Calculated properties

According to HSE06, Ba₄BiO₆ (space group R3̄c) has a theoretical VBM–CBM gap of 0.39 eV.
At the r2SCAN+rVV10 level, Heusler Ag₂InSc shows an average volume per atom of 18.8 Å³/atom. As measured, it has a volume of 18.97 Å³/atom (diffraction).
According to rev-vdW-DF2, As₇F₄₈N₈NbS₁₆ (space group C2/m) has a magnetic moment of 0.00 μB per atom.
According to HSE06, Cs₂Ge₂S₅ (space group C2/c) has a theoretical E_g^dir of 3.69 eV and a theoretical E_gap with SO coupling of 3.67 eV.
At the r2SCAN, against HSE06's band edges level, interstitial Cl in Sr6CaSn(BO3)6 (space group R-3) shows an E_A − E_V of 2.15 eV and a deepest defect level measured from the nearest band edge of 2.15 eV.
At the r²SCAN level, N₅Ti₈ (space group C2/m) shows an average surface energy γ_avg of the Wulff particle of 1.87 J/m2, a Wulff area ratio A_{hkl}/A_total for the dominant form of 63 %, a degree of flatness of the equilibrium particle shape of 1.022, a Wulff shape elongation of 1.03, a sphericity of the equilibrium crystal shape of 0.83 and a 5 nm particle formation energy of -1.415 eV per atom.
According to PBEsol, Pd2Sb (space group Cmc21) has a shear modulus of 46 GPa and a tensile modulus of 125 GPa.
At the r²SCAN level, the (112̄0) facet of Li₂MoO₄ (lithium molybdate) (space group R3̄) shows a surface energy per unit area of 0.46 J/m2.
According to HSE06, hexagonal perovskite Ba₅O₁₅Ta₄ has a theoretical E_g^dir of 4.58 eV and a theoretical E_gap with SO coupling of 4.46 eV. When it is measured, the band gap is 4.06 eV (undoped).
At the r²SCAN level, chalcopyrite cadmium germanium arsenide (space group I4̄2d) shows a shear modulus of 31 GPa and a tensile modulus of 80 GPa. In experiments on it, the shear modulus is 29.5 GPa and the Young's modulus is 74 GPa.
According to HSE06, a neutral missing oxygen atom (v_O) in LaO₆RhTe (space group P3̄1c) has a total magnetic moment change ΔM upon vacancy formation of 0.00 μB.
According to r²SCAN, Al2GeO5 (space group Cmcm) has a magnetic moment of 0.00 μB per atom.
According to r²SCAN, Ni2Si (space group Pnma) has a crystal density of 7.56 g cm⁻³, a decomposition energy (negative if stable) of -44 meV per atom, an E_coh per atom of 5.19 eV per atom and a N(E_F) of 0.47 per eV per atom. When it is measured, the density is 7.23 g/cm³ (orthorhombic).
According to HSE06, La₁₆Mo₇O₄₈S (space group Cm) has a ΔH_f of -2.92 eV per atom.
According to r2SCAN+rVV10, As₁₀Br₁₈Hg₁₉ (space group P1̄) has an average volume per atom of 28.2 Å³/atom. When it is measured, the volume is 27.90 Å³/atom (diffraction).
According to r²SCAN, La₅NO₂S₄ (space group C2/m) has a ΔH_f of -2.81 eV per atom.
According to vdW-DF-cx, Bi₂Pb₂Se₅ (space group P3̄m1) has a magnetic moment of 0.00 μB per atom.
According to r²SCAN, Magnéli phase O₁₁Ti₆ (remark: the magnetic order is undecided) has a magnetic moment of 0.06 μB per atom.
At the r²SCAN level, PtZnZr (210) (space group Pnma) (slab: large) shows a r2SCAN-calculated hydrogen adsorption energy ΔE_H of -0.56 eV, a r2SCAN-calculated oxygen adsorption energy ΔE_O of -1.82 eV and a hydrogen adsorption energy minus oxygen adsorption energy with the r2SCAN meta-GGA functional of 1.25 eV.
According to r²SCAN, AuTa₈ (space group I4/mmm) has an average volume per atom of 17.9 Å³/atom.
According to r2SCAN+rVV10, alpha-diniobium carbide (201) (space group Pnma) has a vacuum work function of 3.93 eV.
According to r²SCAN, NbNi₂ScSn₂ (space group R3m) has a crystal density of 7.48 g cm⁻³, a decomposition energy (negative if stable) of -105 meV per atom and an E_coh per atom of 4.96 eV per atom.
According to DD-r2SCANH with spin-orbit coupling, defect chalcopyrite zinc aluminum selenide has a theoretical VBM–CBM gap of 3.80 eV. When it is measured, the band gap is 3.52 eV (13 K, optical energy gap).
According to r²SCAN, Au₂Mg₇Pt₂ (112) (space group Imm2) has a surface energy per unit area of 1.06 J/m2.